Computed values

Formula, Symmetry, Case, Functional, Remark, Highest zone-center phonon frequency [cm⁻¹], experiment
Ti5Cu, Cmmm, -, GGA-PBEsol, without LO-TO splitting, 257, -
Na2Al2OSe3, C2, -, r2SCAN+D4, without LO-TO splitting, 789, -
C3BrN, P2_1/m, -, HSE06+D3, without LO-TO splitting, 2390, -
SbS2, C2/m, -, HSE06+D3(BJ), without LO-TO splitting, 516, -
CsTlSiCl5Br, Imm2, same cell size and shape as CsTlGeCl5Br, SevenNet-0 (machine-learned potential), without LO-TO splitting, 464, -
TeSeO6, R-3, "ε_[0001] = +1.2%, uniaxial", GGA-PBEsol, without LO-TO splitting, 727, -
NiS2, Pnnm, on the lattice of NiSe2, r²SCAN, without LO-TO splitting, 373, unstrained NiS2 (Pa-3): highest zone-centre phonon 490 cm⁻¹ (Raman)
Ca2AuMg, P4/mmm, -, PET-OMAD-S (machine-learned potential), without LO-TO splitting, 261, -
Pd4AuSn, C2/m, "+1.5% strain along [001], no Poisson relaxation", GGA-PBEsol, without LO-TO splitting, 199, -
Nb3Cr, P4/mmm, -, SevenNet-l3i5 (machine-learned potential), without LO-TO splitting, 247, -
KLi4NBr2, R-3m, -, PBE0-1/3, without LO-TO splitting, 710, -
InAl4Sb3As2, R3m, -, SevenNet-0 (machine-learned potential), without LO-TO splitting, 304, -
B2 cobalt monoaluminide, Pm-3m, "biaxially strained by +3% in the (111) plane, cell otherwise fixed", HSE03, without LO-TO splitting, 333, -
CdZn4S2Te3, R3m, under biaxial strain of +0.8% in the (10-10) plane, r²SCAN, without LO-TO splitting, 317, -
Ti2Rh, I4/mmm, "ε_[001] = -1%, uniaxial", HSE, without LO-TO splitting, 378, -
InGa5As6, P3m1, -, PET-OMat-S+D3(BJ) (machine-learned potential), without LO-TO splitting, 268, -